Computed values

MgZnO2 in Pmc21
functional: rigid-ion Morse (force field)
volume: 12 Å³ per atom

tetragonal molybdenum digermanide, (001) plane strained biaxially by +0.5%
functional: GGA-PBEsol
volume: 15 Å³ per atom
measured: unstrained MoGe2 (Pnma): volume 15.65 Å³/atom (diffraction)

tetragonal B2S2Te in I41md, -3.6% strain applied along the [110] axis
functional: PET-MAD-S 1.6 (machine-learned potential)
volume: 17 Å³ per atom

Hf3Pt in P63/mmc, at 5 GPa
functional: CHGNet 0.3.0 (machine-learned potential)
volume: 19 Å³ per atom

monoclinic TiPdSi2 in P21/m, at 6 gigapascals
functional: GGA-PBEsol
volume: 14 Å³ per atom

trigonal Hf3Zr2S5Te5 in P3m1, (0001) plane strained biaxially by +1.5%
functional: PBE+D3(BJ)
volume: 26 Å³ per atom

Pb5S2Se3 in R-3m
functional: PET-OMat-S (machine-learned potential)
volume: 29 Å³ per atom

hexagonal MoP (molybdenum monophosphide) in P63/mmc, (10-10) plane strained biaxially by +3%
functional: PET-MAD-S 1.6 (machine-learned potential)
volume: 15 Å³ per atom
measured: unstrained MoP (P-6m2): volume 14.35 Å³/atom (diffraction)

hexagonal TaVN2 in P-6, -0.75% strain applied along the [0001] axis
functional: SevenNet-0 (machine-learned potential)
volume: 11 Å³ per atom

tetragonal Ga2AsBi in P-4m2, (110) plane strained biaxially by -2.25%
functional: SevenNet-0 (machine-learned potential)
volume: 28 Å³ per atom

Y3GeF5 in P-62m
functional: PET-MAD-S 1.6 (machine-learned potential)
volume: 18 Å³ per atom

hcp Sc in P63/mmc
functional: r²SCAN
volume: 25 Å³ per atom
measured: volume 24.81 Å³/atom (diffraction)

HfTiB2 in Pmc21, -1.5% biaxial strain in the (001) plane
functional: PET-OMat-S (machine-learned potential)
volume: 12 Å³ per atom

tetragonal Pb2ZrSnO6 in P4mm
functional: GGA-PBE
volume: 15 Å³ per atom

monoclinic AsSbSeTe2 in Cm
functional: PET-OMat-S (machine-learned potential)
remark: doubtful: it relaxed to a cell whose proportions differ from the given one's by over 8%
volume: 32 Å³ per atom

cubic SrSnO3 in Pm-3m, at 8 GPa
functional: PET-OMat-S (machine-learned potential)
volume: 13 Å³ per atom
measured: SrSnO3 (Pnma) at ambient pressure: volume 13.07 Å³/atom (diffraction)

Ga2AlNAs2 in Pm
functional: MACE-MPA-0 (machine-learned potential)
volume: 19 Å³ per atom

rhombohedral Li4Co3AlO8 in R-3m
functional: PBE+U
volume: 8 Å³ per atom

monoclinic BaSnS2 in P21/c, -1% strain applied along the [010] axis
functional: GGA-PBEsol
volume: 28 Å³ per atom
measured: unstrained BaSnS2 (P21/c): volume 28.57 Å³/atom (diffraction)

zinc-blende cadmium monosulfide, at 4 gigapascals
functional: SevenNet-l3i5 (machine-learned potential)
volume: 25 Å³ per atom
measured: CdS (F-43m) at ambient pressure: volume 24.81 Å³/atom (diffraction)

MoCoAl10 in R-3, +2.4% biaxial strain in the (0001) plane
functional: GGA-PBEsol
volume: 15 Å³ per atom

rhombohedral GaAlO3 in R-3, (0001) plane strained biaxially by +1.5%
functional: GGA-PBE
volume: 10 Å³ per atom

monoclinic TaBiS5 in Pm
functional: GGA-PBE
volume: 30 Å³ per atom

monoclinic Ta3S4 in C2/m
functional: GGA-PBE
volume: 18 Å³ per atom

monoclinic Ge4SSe2Te in Pm
functional: rev-vdW-DF2
volume: 24 Å³ per atom

rhombohedral Ge3Si2 in R3m
functional: GFN1-xTB (tight binding)
volume: 23 Å³ per atom

trigonal Ag2H in P-3m1
functional: DFT-LDA
volume: 12 Å³ per atom

calcite-type indium(III) borate
functional: PET-OMat-S (machine-learned potential)
volume: 11 Å³ per atom
measured: volume 10.36 Å³/atom (296 K, diffraction)

ScInN2 in R-3m
functional: r²SCAN
volume: 12 Å³ per atom

tetragonal Ba2RuTaO6 in P4/mmm
functional: GGA-PBE
volume: 14 Å³ per atom

tetragonal Cd3Hg2Se5 in I-4m2, (110) plane strained biaxially by -2.4%
functional: PET-OMat-S (machine-learned potential)
volume: 30 Å³ per atom

TaNbC2 in P4/mmm
functional: GGA-PBEsol
volume: 11 Å³ per atom